{"formula": "HgCd2", "sg": "I4/mmm, tetragonal", "xc": "DFT (r2SCAN)", "states at Fermi level with spin-orbit coupling [per eV per atom]": 0.28}
{"formula": "BaInSn3", "sg": "Cmcm, orthorhombic", "xc": "DFT (r2SCAN)", "reflectance (450 nm) [%]": 64, "reflectance (550 nm) [%]": 60, "reflectance (633 nm) [%]": 60, "reflectance (650 nm) [%]": 59}
{"formula": "BaAu10Bi", "sg": "Pmmm", "xc": "DFT (r2SCAN)", "electrons per atom (filled shells, Bi 6p)": 3.3, "band centre from the Fermi level (filled shells, Bi 6p) [eV]": -2.52}
{"formula": "SrCaSn", "sg": "P63/mmc, hexagonal", "xc": "DFT (r2SCAN)", "absorption of a small sphere in water (400 to 700 nm) [μm²/μm³]": 17, "absorption of a small sphere in water (700 to 1350 nm) [μm²/μm³]": 2.5}
{"formula": "La6CoIr2Pd", "sg": "R3, rhombohedral", "xc": "DFT (r2SCAN)", "interband ε2 (3 eV)": 14, "interband ε2 (5 eV)": 6.9}
{"formula": "YbCo2Si2", "sg": "I4/mmm, tetragonal", "xc": "DFT (r2SCAN)", "site moments (Yb) [μB]": 0.34, "experimental value": "ordered moment = 1.4 μB (polycrystal, for Yb, Mössbauer spectroscopy)"}
{"formula": "ScMnB4", "sg": "Pbam, orthorhombic", "xc": "DFT (r2SCAN)", "electrons per atom (filled shells, Sc 3d)": 1.8, "band centre from the Fermi level (filled shells, Sc 3d) [eV]": -3.58, "electrons per atom (filled shells, Mn 3d)": 5.7, "band centre from the Fermi level (filled shells, Mn 3d) [eV]": -2.87, "electrons per atom (filled shells, B 2p)": 2.6, "band centre from the Fermi level (filled shells, B 2p) [eV]": -5.03}
{"formula": "Zr2Co2Pt", "sg": "P4/mbm", "xc": "DFT (r2SCAN)", "reflectance (450 nm) [%]": 54, "reflectance (550 nm) [%]": 54, "reflectance (633 nm) [%]": 56, "reflectance (650 nm) [%]": 57}
{"formula": "Sr2Pd4Ga3Bi", "sg": "P-4m2, tetragonal", "xc": "DFT (r2SCAN)", "electrons per atom (filled shells, Pd 4d)": 9.4, "band centre from the Fermi level (filled shells, Pd 4d) [eV]": -3.22, "electrons per atom (filled shells, Ga 4s)": 1.4, "band centre from the Fermi level (filled shells, Ga 4s) [eV]": -6.34, "electrons per atom (filled shells, Ga 4p)": 2.2, "band centre from the Fermi level (filled shells, Ga 4p) [eV]": -2.64}
{"formula": "LaIrSiN", "sg": "P4/nmm, tetragonal", "xc": "DFT (r2SCAN)", "calculated band gap with spin-orbit coupling [eV]": 0.00}
{"formula": "Ca6Bi2P", "sg": "P21/c, monoclinic", "xc": "r²SCAN+rVV10", "states at Fermi level with spin-orbit coupling [per eV per atom]": 0.14}
{"formula": "Bi(BF4)3", "sg": "P63/m, hexagonal", "xc": "DFT (r2SCAN)", "electron effective mass [m_e]": 2.60}
{"formula": "La4PSeS2", "sg": "P2/m, monoclinic", "xc": "r²SCAN+rVV10", "elastic constant (C11) [GPa]": 138, "elastic constant (C12) [GPa]": 43.8, "elastic constant (C13) [GPa]": 62.4, "elastic constant (C22) [GPa]": 139, "elastic constant (C23) [GPa]": 63.0, "elastic constant (C33) [GPa]": 117}
{"formula": "ScZr2Ti3N6", "sg": "C2/m, monoclinic", "xc": "DFT (r2SCAN)", "field gradient Vzz (Sc) [×10²¹ V/m²]": -0.38, "field gradient's asymmetry (Sc)": 0.37, "quadrupole coupling size (Sc) [MHz]": 2.02, "highest NQR line (Sc) [MHz]": 0.426, "field gradient Vzz (Zr) [×10²¹ V/m²]": -0.82, "field gradient's asymmetry (Zr)": 0.64}
{"formula": "TlScSeS", "sg": "R3m, rhombohedral", "xc": "r²SCAN + spin-orbit coupling", "valence spin splitting [meV]": 0.00, "valence spin splitting coefficient α [eV Å]": 0.14, "conduction spin splitting [meV]": 16, "conduction spin splitting coefficient α [eV Å]": 0.21}
{"formula": "MgCoCr4O8", "sg": "F-43m, cubic", "xc": "r²SCAN+U", "energy above hull [meV/atom]": 1, "density [g/cm³]": 4.79}